When Pb<sub>2</sub>PoO<sub>3</sub>(TeO<sub>3</sub>) in P2<sub>1</sub> is calculated with HSE06 with spin-orbit coupling, the band gap with spin-orbit coupling in HSE06 is 3.07 eV, the spin splitting at the valence edge in HSE06 is 68 meV, the spin splitting at the conduction edge in HSE06 is 132 meV, the Rashba coefficient of the conduction edge in HSE06 is 1.04 eV Å, the share of the conduction edge's spins on one axis in HSE06 is 72 % and the overall share of the conduction edge's spins on one axis in HSE06 is 66 %.

We ran hybrid DFT (HSE06) on SrHfO<sub>3</sub> in P4/mbm and found that its calculated band gap is 5.31 eV. When SrHfO3 (cubic perovskite, Pm-3m) is measured, the band gap is 6.1 eV.

We ran DFT (r2SCAN) on PuNi3-type YIr<sub>3</sub> and found that its density is 15.75 g/cm³, its energy above competing phases is 12 meV/atom, its cohesive energy is 7.02 eV/atom and its states at Fermi level is 0.91 per eV per atom.

We ran r2SCAN, of the electrons alone, at long wavelengths on Pb<sub>2</sub>(BO<sub>3</sub>)F in Cm and found that its refractive index is 1.913 and its birefringence is 0.182.

When RhPS in P2<sub>1</sub>3 is calculated with G0W0@r2SCAN, the least direct gap by G0W0 from r2SCAN is 2.37 eV and the excess of the least direct gap over the band gap by G0W0 from r2SCAN is 0.25 eV.

When scheelite-type RbReO<sub>4</sub> is calculated with hybrid DFT (HSE06), the calculated band gap is 5.82 eV.

We ran r2SCAN+rVV10 on Zr<sub>4</sub>C<sub>2</sub>NH in R-3m and found that its width of the hyperbolic range of photon energy is 0.00 eV, its chroma C* is 1, its lightness L* is 75, its redness a* is 1, its yellowness b* is 0.00 and its least plasma energy over polarisations is 2.72 eV.

When LiMgZnAl in F-43m is calculated with DFT (PBEsol), the density is 3.05 g/cm³ and the states at Fermi level is 0.30 per eV per atom.

We ran DFT (r2SCAN) on KNaTeO3 in R3c and found that its electronic permittivity by r2SCAN is 2.94.

When Zr2AlN in P63/mmc is calculated with r2SCAN+rVV10, the calculated band gap is 0.00 eV.

When LiWO<sub>2</sub>N in Cc is calculated with r2SCAN+rVV10, the magnetic moment is 0.00 μB/atom.

We ran DFT (r2SCAN) on RhReAs<sub>2</sub>Te<sub>2</sub> in P2<sub>1</sub>2<sub>1</sub>2 and found that its electronic permittivity is 23.31.

We ran hybrid DFT (HSE06) on Ta<sub>2</sub>O<sub>3</sub>F<sub>4</sub> in P4/m and found that its magnetic moment is 0.00 μB/atom.

When zircon-type LuPO<sub>4</sub> is calculated with DFT (r2SCAN), the bulk modulus is 163 GPa, the shear modulus is 76 GPa and the Young's modulus is 196 GPa. Measurements on it find a bulk modulus of 184 GPa (powder, high-pressure X-ray diffraction), a shear modulus of 73.3 GPa (Hill average of elastic constants measured by Brillouin scattering) and a Young's modulus of 192.1 GPa (Hill average of elastic constants measured by Brillouin scattering).

When Na<sub>2</sub>PbSe<sub>2</sub> in P-3m1 is calculated with r2SCAN+rVV10, the volume is 26.9 Å³/atom.

When La<sub>2</sub>O<sub>2</sub>(SO<sub>4</sub>) in C2/c is calculated with DFT (r2SCAN), the electronic permittivity is 3.60.